DFT results

LDA (VWN) predicts that AlB2-type hafnium diboride (uniaxial strain ε = -2.4% along [0001]) has an electronic DOS in a window of about ±0.2 eV centered on the Fermi energy of 0.106 states/eV per atom. r2SCAN+rVV10 predicts that potassium metal (K) (Im-3m, cubic) (4 GPa) has an electronic DOS in a window of about ±0.2 eV centered on the Fermi energy of 0.628 states/eV per atom and a ⟨vF⟩ of 8.498 10⁵ m/s. WC predicts that AgZnN (F-43m, cubic) has an electronic DOS in a window of about ±0.2 eV centered on the Fermi energy of 0.233 states/eV per atom and a ⟨vF⟩ of 3.043 10⁵ m/s. PBEsol gives NiCu3 (P-6m2, hexagonal) an electronic DOS in a window of about ±0.2 eV centered on the Fermi energy of 0.508 states/eV per atom, a ⟨vF⟩ of 5.458 10⁵ m/s, a Drude ħω_p (rms average over x, y and z) of 6.393 eV, a ħω_p,ab of 6.721 eV, a bare c-axis plasma frequency ωp,c of 5.679 eV and a product of resistivity and electron mean free path, averaged over directions of 7.231 10⁻¹⁶ Ω m². r²SCAN predicts that VNbN2 (P-6m2, hexagonal) has an electronic DOS in a window of about ±0.2 eV centered on the Fermi energy of 0.113 states/eV per atom. LDA predicts that Sc2YN3 (I4/mmm, tetragonal) has an electronic DOS in a window of about ±0.2 eV centered on the Fermi energy of 0.031 states/eV per atom. PBEsol predicts that PdTi (P4/mmm, tetragonal) (constrained to the PdCd lattice) has an electronic DOS in a window of about ±0.2 eV centered on the Fermi energy of 1.540 states/eV per atom, a ⟨vF⟩ of 3.235 10⁵ m/s, an elastic constant C11 of 80.44 GPa, an elastic constant C12 of 90.01 GPa, an elastic constant C13 of 118.4 GPa and an elastic constant C33 of 142.8 GPa. PBEsol predicts that Al3N2P (P3m1, trigonal) has an electronic DOS in a window of about ±0.2 eV centered on the Fermi energy of 0.130 states/eV per atom, a Hill-averaged shear modulus GH of 59.38 GPa, a Young's modulus (Voigt–Reuss–Hill average) of 154.6 GPa, an elastic constant C11 of 205.5 GPa, an elastic constant C12 of 61.34 GPa and an elastic constant C13 of 88.71 GPa. MS2 gives niobium monoarsenide (NbAs) (P-6m2, hexagonal) an electronic DOS in a window of about ±0.2 eV centered on the Fermi energy of 0.188 states/eV per atom and a ⟨vF⟩ of 3.416 10⁵ m/s. PBEsol gives hexagonal WC (P-6m2) an electronic DOS in a window of about ±0.2 eV centered on the Fermi energy of 0.147 states/eV per atom, a Drude ħω_p (rms average over x, y and z) of 3.315 eV, a ħω_p,ab of 3.351 eV, a bare c-axis plasma frequency ωp,c of 3.241 eV, a product of resistivity and electron mean free path, averaged over directions of 24.80 10⁻¹⁶ Ω m² and a ρ0λ within the basal plane of 23.51 10⁻¹⁶ Ω m². LAK gives β-cobalt monoaluminide an electronic DOS in a window of about ±0.2 eV centered on the Fermi energy of 0.379 states/eV per atom and a ⟨vF⟩ of 2.873 10⁵ m/s. r²SCAN gives B1 lanthanum monoantimonide (-1% (001) biaxial strain) (remark: doubtful) an electronic DOS in a window of about ±0.2 eV centered on the Fermi energy of 0.078 states/eV per atom. optB86b-vdW gives fcc Ir (Fm-3m) (+1.5% biaxial strain in the (001) plane) an electronic DOS in a window of about ±0.2 eV centered on the Fermi energy of 0.974 states/eV per atom, a ⟨vF⟩ of 7.530 10⁵ m/s, a Drude ħω_p (rms average over x, y and z) of 10.30 eV, a ħω_p,ab of 10.36 eV, a bare c-axis plasma frequency ωp,c of 10.18 eV and a product of resistivity and electron mean free path, averaged over directions of 3.759 10⁻¹⁶ Ω m². In experiments on Ir (Fm-3m), the product of resistivity and mean free path is 3.8 10⁻¹⁶ Ω m² (film, 295 K, by Fuchs' model, Fuchs-Sondheimer fit of resistivity against thickness). revPBE predicts that HfRuNiSi2 (I-4m2) has an electronic DOS in a window of about ±0.2 eV centered on the Fermi energy of 0.482 states/eV per atom. BLYP+SOC gives TaNbC (P3m1) an electronic DOS in a window of about ±0.2 eV centered on the Fermi energy of 0.300 states/eV per atom and a ⟨vF⟩ of 2.983 10⁵ m/s. PBEsol gives rock-salt TiN (Fm-3m) (+2.4% uniaxial strain along [111]) an electronic DOS in a window of about ±0.2 eV centered on the Fermi energy of 0.408 states/eV per atom, a ⟨vF⟩ of 7.194 10⁵ m/s, a Drude ħω_p (rms average over x, y and z) of 7.815 eV, a ħω_p,ab of 7.915 eV, a bare c-axis plasma frequency ωp,c of 7.609 eV and a product of resistivity and electron mean free path, averaged over directions of 5.998 10⁻¹⁶ Ω m². Experiment gives unstrained TiN (Fm-3m) a plasma energy of 7 eV. LDA (VWN) predicts that LuAuGe (P63mc, hexagonal) (constrained to the LaAuGe lattice) has an electronic DOS in a window of about ±0.2 eV centered on the Fermi energy of 0.303 states/eV per atom. rev-vdW-DF2 predicts that rock salt zirconium monocarbide (Fm-3m, cubic) (+1.5% (001) biaxial strain) has an electronic DOS in a window of about ±0.2 eV centered on the Fermi energy of 0.153 states/eV per atom, a ⟨vF⟩ of 5.521 10⁵ m/s, an energy relative to the unstrained structure of 9.370 meV/atom and an avg. in-plane stress (+ = tension) of 7.527 GPa. PBEsol gives Ti2VCN2 (I4mm, tetragonal) an electronic DOS in a window of about ±0.2 eV centered on the Fermi energy of 0.444 states/eV per atom, a Hill-averaged shear modulus GH of 209.7 GPa, a Young's modulus (Voigt–Reuss–Hill average) of 510.2 GPa, an elastic constant C11 of 567.5 GPa, an elastic constant C12 of 217.8 GPa and an elastic constant C13 of 123.4 GPa. LDA predicts that LiCu2Zn (Fm-3m) has an electronic DOS in a window of about ±0.2 eV centered on the Fermi energy of 0.278 states/eV per atom and a ⟨vF⟩ of 11.21 10⁵ m/s. WC gives HfTiC (R3m, rhombohedral) an electronic DOS in a window of about ±0.2 eV centered on the Fermi energy of 0.603 states/eV per atom and a ⟨vF⟩ of 3.160 10⁵ m/s. PBE gives InAuAgSn (P3m1, trigonal) (constrained to the InAuPdSn lattice) an electronic DOS in a window of about ±0.2 eV centered on the Fermi energy of 0.318 states/eV per atom and a ⟨vF⟩ of 10.79 10⁵ m/s. PBE predicts that NaCl-type scandium monoarsenide (+2.4% (001) biaxial strain, out-of-plane dimension fixed) has an electronic DOS in a window of about ±0.2 eV centered on the Fermi energy of 0.136 states/eV per atom, a Drude ħω_p (rms average over x, y and z) of 2.871 eV, a ħω_p,ab of 2.824 eV, a bare c-axis plasma frequency ωp,c of 2.963 eV, a product of resistivity and electron mean free path, averaged over directions of 42.29 10⁻¹⁶ Ω m² and a ρ0λ within the basal plane of 43.50 10⁻¹⁶ Ω m². PBE gives YGa2 (P6/mmm, hexagonal) (+2.4% (0001) biaxial strain) an electronic DOS in a window of about ±0.2 eV centered on the Fermi energy of 0.491 states/eV per atom and a ⟨vF⟩ of 5.873 10⁵ m/s. LDA predicts that Ag (Fm-3m) (-0.75% biaxial strain in the (001) plane) has an electronic DOS in a window of about ±0.2 eV centered on the Fermi energy of 0.250 states/eV per atom, a ⟨vF⟩ of 14.76 10⁵ m/s, a Drude ħω_p (rms average over x, y and z) of 9.460 eV, a ħω_p,ab of 9.452 eV, a bare c-axis plasma frequency ωp,c of 9.477 eV and a product of resistivity and electron mean free path, averaged over directions of 8.216 10⁻¹⁶ Ω m². Experiment gives unstrained Ag (Fm-3m) a plasma energy of 9.02 eV (Drude fit to optical data), a plasma energy of 9.2 eV (Drude fit with constant interband permittivity) and a plasma energy of 9.01 eV. PBEsol gives InZnSb (P4/nmm, tetragonal) an electronic DOS in a window of about ±0.2 eV centered on the Fermi energy of 0.358 states/eV per atom, a Drude ħω_p (rms average over x, y and z) of 5.785 eV, a ħω_p,ab of 6.478 eV, a bare c-axis plasma frequency ωp,c of 4.056 eV, a product of resistivity and electron mean free path, averaged over directions of 14.44 10⁻¹⁶ Ω m² and a ρ0λ within the basal plane of 11.72 10⁻¹⁶ Ω m². PBEsol gives Zr2TiC3 (P-3m1) an electronic DOS in a window of about ±0.2 eV centered on the Fermi energy of 0.152 states/eV per atom, a Drude ħω_p (rms average over x, y and z) of 3.287 eV, a ħω_p,ab of 3.244 eV, a bare c-axis plasma frequency ωp,c of 3.369 eV, a product of resistivity and electron mean free path, averaged over directions of 29.17 10⁻¹⁶ Ω m² and a ρ0λ within the basal plane of 30.34 10⁻¹⁶ Ω m². PBE gives D022 NbAl3 (I4/mmm) an electronic DOS in a window of about ±0.2 eV centered on the Fermi energy of 0.137 states/eV per atom. PBEsol predicts that HfSiC2 (P-4m2, tetragonal) (constrained to the GeSiC2 lattice) has an electronic DOS in a window of about ±0.2 eV centered on the Fermi energy of 0.080 states/eV per atom. r²SCAN gives AlB2-type TaB2 (P6/mmm) an electronic DOS in a window of about ±0.2 eV centered on the Fermi energy of 0.310 states/eV per atom and a ⟨vF⟩ of 9.251 10⁵ m/s. LDA predicts that tetragonal lanthanum carbide (I4/mmm, tetragonal) has an electronic DOS in a window of about ±0.2 eV centered on the Fermi energy of 0.292 states/eV per atom and a ⟨vF⟩ of 8.605 10⁵ m/s. PBE predicts that delta′-NbN (P63/mmc) (-2% biaxial strain in the (0001) plane) has an electronic DOS in a window of about ±0.2 eV centered on the Fermi energy of 0.181 states/eV per atom, a ⟨vF⟩ of 4.527 10⁵ m/s, an energy relative to the unstrained structure of 19.99 meV/atom and an avg. in-plane stress (+ = tension) of -15.33 GPa.